- In3Ga3N4Sb2 (P3m1): PET-OMat-S (machine-learned potential) V/N 18.7 Å^3/atom
- cubic BaTaO3 (Pm-3m, #221), -2% biaxial strain in the (001) plane: GGA-PBEsol V/N 13.2 Å^3/atom
- rhombohedral Sc3InAlN5 (R3m, #160), +1.2% biaxial strain in the (0001) plane: DFT-LDA strain energy 4.650 meV atom⁻¹, direction-averaged in-plane stress σ_ip (positive for tension) 6.027 GPa
- Ba2HfReO6 (P4/mmm): SevenNet-l3i5 (machine-learned potential) elastic stiffness coefficient c44 64.73 GPa
- orthorhombic WNbSi2 (Immm, #71): PET-OMat-S (machine-learned potential) Hill shear modulus 67.61 GPa, VRH Young's modulus 180.7 GPa, Voigt-Reuss-Hill Poisson ratio ν_VRH 0.336, polycrystalline longitudinal sound velocity 5.504 km/s, S-wave velocity of the polycrystalline material 2.735 km/s, elastic Debye temperature θ_D 368.2 K
- orthorhombic Gd3AuB4 (Immm, #71): PBE+U a-axis length 3.932 angstrom, cell parameter along the b axis 5.016 angstrom, lattice parameter c 13.78 angstrom
- tetragonal Na2Co4Zn2O7 (P4_2nm, #102): PBE+U V/N 12.9 Å^3/atom
- SnSi5C6 (C2): GGA-PBEsol V/N 11.2 Å^3/atom
- orthorhombic Pb2ZrTiO6 (PZT 50/50) (Pmm2, #25): GGA-PBE V/N 14.5 Å^3/atom
- t-zirconium dioxide: GW (G0W0@LDA) calculated smallest valence-to-conduction band gap at the same k-point 5.798 eV; vs expt.: ZrO2 (tetragonal, P42/nmc): smallest direct gap 5.87 eV (film, nanostructure, 5 nm layers in Al2O3 nanolaminate, Al2O3 absorption subtracted, optical transmission and reflection)
- tetragonal BaRu2Bi2 (I4/mmm, #139): revPBE N(E) within ~0.2 eV of E_F 0.410 states/eV per atom
- monoclinic Ni3AuCu2Sn2 (Pm, #6): PET-OMat-S (machine-learned potential) V/N 14.4 Å^3/atom
- monoclinic Ge2N2O (Cc, #9), +1% uniaxial strain along [010]: GGA-PBEsol average electron effective mass 0.31 mₑ
- orthorhombic VWN2 (Pmm2, #25), at 10 GPa: r2SCAN meta-GGA N(E) within ~0.2 eV of E_F 0.458 states/eV per atom, average Fermi velocity 4.141 10⁵ m/s
- monoclinic SnSi5Ge6 (C2, #5), +3% uniaxial strain along [010], other dimensions held: GGA-PBEsol average nearest-neighbor distance ⟨d_NN⟩ 2.443 angstrom, minimum first-shell distance around Sn 2.612 angstrom, maximum distance from Sn to its first-shell neighbors 2.626 angstrom
- monoclinic PbSnBr2I2 (Pm, #6), +2.4% biaxial strain in the (001) plane: DFT-LDA calculated smallest valence-to-conduction band gap at the same k-point 1.705 eV
- NaBiRu2O6 (P4/mmm): revPBE N(E) within ~0.2 eV of E_F 0.527 states/eV per atom
- wurtzite CdSe (P63mc): GGA-PBE elastic stiffness coefficient c33 74.59 GPa, elastic stiffness coefficient c44 12.71 GPa, Voigt-Reuss-Hill Poisson ratio ν_VRH 0.353, polycrystalline longitudinal sound velocity 3.501 km/s, S-wave velocity of the polycrystalline material 1.669 km/s, elastic Debye temperature θ_D 179.8 K; vs expt.: C33 83.55 GPa (hexagonal, single crystal, 298 K), C44 13.17 GPa (hexagonal, single crystal, constant electric field), Poisson's ratio 0.38 (polycrystal, 295 K, from pulse-echo speeds of sound), longitudinal speed of sound 3.68 km/s (polycrystal, 295 K, ultrasonic pulse-echo), transverse speed of sound 1.54 km/s (single crystal, 300 K, piezoelectrically active shear mode), Debye temperature 180 K
- hexagonal Hf3P2S3 (P-62m, #189), +1.2% uniaxial strain along [11-20]: GGA-PBE N(E) within ~0.2 eV of E_F 0.144 states/eV per atom
- trigonal NbWS2Se2 (P3m1, #156), -0.8% biaxial strain in the (0001) plane: PBE+D3(BJ) a-axis length 3.260 angstrom, lattice parameter c 12.33 angstrom, ρ_calc 7.298 g/cm3, average nearest-neighbor distance ⟨d_NN⟩ 2.473 angstrom, minimum first-shell distance around Se 2.541 angstrom, maximum distance from Se to its first-shell neighbors 2.577 angstrom
- rock-salt TiN (Fm-3m): GGA-PBE bulk modulus B 276 GPa; vs expt.: bulk modulus 292 GPa
- orthorhombic NiSi (nickel monosilicide) (Pmmn, #59), -4.5% uniaxial strain along [001], other dimensions held: r2SCAN meta-GGA N(E) within ~0.2 eV of E_F 0.235 states/eV per atom, average Fermi velocity 6.294 10⁵ m/s, strain energy 38.38 meV atom⁻¹, σ (uniaxial, tension positive) -26.00 GPa
- monoclinic CSiGe (Cm, #8): GGA-PBE ΔH_f 0.38 eV/atom
- NaZnAs (P4/nmm), +2.25% biaxial strain in the (001) plane: GGA-PBE V/N 21.5 Å^3/atom